Simulation summary

crystal & space group & system & theory & remark & atomic volume [A^3/atom] & experiment \\
\hline
MnGeO3 & R3c & at 5 GPa & r2SCAN & not the ground state & 9.7 & MnGeO3 (Pbca) at ambient pressure: volume 12.20 Å³/atom (diffraction) \\
ScAgBr$_4$ & P2/m & - & PET-MAD-S 1.6+D3(BJ) (machine-learned potential) & - & 28.3 & - \\
Hf$_5$NbC$_6$ & C2/m & +1% equibiaxial strain in (001) & PBE & - & 12.5 & - \\
TaNbSb2 & Imm2 & - & RPBE & - & 21.8 & - \\
beta′-AuZn & - & -1% equibiaxial strain in (001) & AM05 & - & 15.3 & unstrained AuZn (Pm-3m): volume 15.58 Å³/atom (diffraction) \\
HfSiO$_4$ & F$\bar{4}$3m & - & PBE & - & 23.3 & HfSiO4 (I41/amd): volume 10.73 Å³/atom (diffraction) \\
GdNi$_9$Zn$_2$ & R$\bar{3}$m & - & PBE+U & - & 12.9 & - \\
NaCoO$_2$ & C2/m & - & PBE & - & 10.6 & - \\
hexagonal close-packed Os & - & +2% strain applied along the [11$\bar{2}$0] axis & r2SCAN & - & 14.2 & unstrained Os (P63/mmc): volume 13.99 Å³/atom (diffraction) \\
Co$_2$ZrSi$_2$ & I4/mmm & -2% equibiaxial strain in (001) & PBEsol & - & 12.9 & - \\
Ge$_3$Si & P$\bar{4}$m2 & +1% strain applied along the [001] axis & GFN1-xTB (tight binding) & - & 23.8 & - \\
Pt & - & - & PBEsol & - & 15.0 & volume 15.08 Å³/atom (diffraction) \\
Hf$_2$TiN$_3$ & P$\bar{3}$m1 & -4.5% equibiaxial strain in (0001) & PBEsol & - & 10.2 & - \\
Cd$_2$SSe & P4/mmm & starting from the P4/mmm structure & TPSS & - & 22.0 & - \\
VMoH & Cm & - & LDA & - & 10.0 & - \\
In$_3$P$_2$Sb & P3m1 & - & PBE & - & 29.9 & - \\
HfZrSi$_2$O$_8$ & I$\bar{4}$m2 & - & SevenNet-0 (machine-learned potential) & - & 11.2 & - \\
SnGeSb$_4$Te$_8$ & Cm & -1.2% equibiaxial strain in (001) & PET-OMat-S+D3(BJ) (machine-learned potential) & - & 31.7 & - \\
CaRhO$_3$ & Cmcm & - & SevenNet-0 (machine-learned potential) & - & 11.5 & - \\
SnSi3CGe3 & Amm2 & +2% uniaxial strain along [010] & PBE & - & 19.3 & - \\
SiO$_2$ & C222$_1$ & +1% equibiaxial strain in (001) & PBEsol & - & 13.8 & unstrained SiO2 (C2221): volume 15.08 Å³/atom (diffraction) \\
TiVSi$_4$ & F222 & at 6 gigapascals & r2SCAN & - & 12.8 & - \\
LiLu4ScS8 & F-43m & - & PBEsol & - & 23.0 & - \\
zincblende ZnS & - & -1.5% equibiaxial strain in (110) & PBEsol & - & 18.9 & unstrained ZnS (F-43m): volume 19.84 Å³/atom (diffraction) \\